{"formula": "Co5In", "sg": "P-62m, #189", "xc": "PBEsol", "volume [Å³/atom]": 11.9}
{"formula": "CuC2N2S2", "sg": "P-1", "experimental value": "volume 17.25 Å³/atom (300 K, diffraction)", "xc": "HSE06+D3(BJ)", "remark": "not the ground state", "volume [Å³/atom]": 16.6}
{"formula": "Hf2RuAu", "sg": "Fm-3m, #225", "case": "on the lattice of Hf2RuCu", "xc": "r²SCAN", "lowest optical phonon at the zone centre (negative if imaginary) [cm⁻¹]": 90.99}
{"formula": "TaRhSn", "sg": "F-43m, #216", "xc": "PBEsol+DMFT", "largest lasting moment of a d shell in the paramagnet [μB]": 0.000, "largest instantaneous moment of a d shell [μB]": 1.210}
{"formula": "Cu3MoN4", "sg": "Pmn21, #31", "xc": "HSE06", "calculated band gap [eV]": 0.00}
{"formula": "W2SiGe3", "sg": "C2", "xc": "HSE06", "density of states within about 0.2 eV of the Fermi level [states/eV per atom]": 0.322}
{"formula": "wurtzite ZnO", "sg": "P63mc", "case": "+6.75% shear strain between [0001] and [1-100]", "xc": "PET-OMat-S (machine-learned potential)", "energy relative to the unstrained cell [meV/atom]": 7.001, "shear stress [GPa]": 2.574}
{"formula": "AlNb2Ru3", "sg": "P4/mmm, #123", "xc": "PBEsol", "bulk modulus [GPa]": 244}
{"formula": "Hf2GeN", "sg": "P63/mmc", "case": "+2.4% biaxial strain in the (0001) plane, other dimensions held", "xc": "LAK", "density of states within about 0.2 eV of the Fermi level [states/eV per atom]": 0.360, "energy relative to the unstrained cell [meV/atom]": 19.39, "mean in-plane stress, positive in tension [GPa]": 7.897}
{"formula": "CaSb2SnO6", "sg": "R3", "xc": "PBEsol", "lowest optical phonon at the zone centre (negative if imaginary) [cm⁻¹]": 66.14, "mean electronic relative permittivity": 4.484, "long-wavelength refractive index (mean over directions)": 2.117, "birefringence (extraordinary less ordinary index)": -0.078}
{"formula": "Sr3SSe2", "sg": "Immm, #71", "xc": "PET-OMAD-S (machine-learned potential)", "remark": "without LO-TO splitting", "top optical phonon [cm-1]": 202}
{"formula": "Cd2Hg2SeTe3", "sg": "Pmm2", "xc": "HSE06", "calculated band gap [eV]": 0.55}
{"formula": "CuAu2AgIn", "sg": "P3m1, #156", "xc": "r²SCAN", "remark": "without LO-TO splitting", "top optical phonon [cm-1]": 183}
{"formula": "HfCuGaAl", "sg": "Pmmm, #47", "xc": "HSE06", "density of states within about 0.2 eV of the Fermi level [states/eV per atom]": 0.232, "mean Fermi velocity [10⁵ m/s]": 8.832}
{"formula": "ZrAuCl6", "sg": "P-1", "case": "-1% biaxial strain in the (010) plane", "xc": "rVV10", "lowest optical phonon at the zone centre (negative if imaginary) [cm⁻¹]": 54.91}
{"formula": "NbRh3Cd2", "sg": "P4/mmm, #123", "xc": "HSE06", "bulk modulus [GPa]": 167}
{"formula": "ScAgTe2", "sg": "R3m", "xc": "PBEsol", "volume [Å³/atom]": 28.1}
{"formula": "Nb2TiSnS8", "sg": "P-1, #2", "case": "-1.5% uniaxial strain along [001]", "xc": "rVV10", "lowest optical phonon at the zone centre (negative if imaginary) [cm⁻¹]": -41.59}
{"formula": "Au3As", "sg": "Pm-3m, #221", "xc": "r²SCAN", "highest zone-centre vibration of the computed cell [cm⁻¹]": 229.7}
{"formula": "Hf2Cr3Mn", "sg": "R-3m, #166", "case": "+3.6% uniaxial strain along [11-20]", "xc": "r²SCAN", "volume [Å³/atom]": 14.6}
{"formula": "Ga2AlBAs4", "sg": "R3m", "xc": "AM05", "energy of formation [eV/atom]": -0.12}
{"formula": "antiperovskite Sc3InN", "sg": "Pm-3m", "case": "-2% uniaxial strain along [111]", "xc": "mBEEF", "calculated band gap [eV]": 0.00}
{"formula": "KInS2", "sg": "P3m1, #156", "xc": "PBEsol", "mean electron mass [m_e]": 0.22}
{"formula": "SrZrPt2", "sg": "P4/mmm, #123", "xc": "MS0", "energy of formation [eV/atom]": -0.91}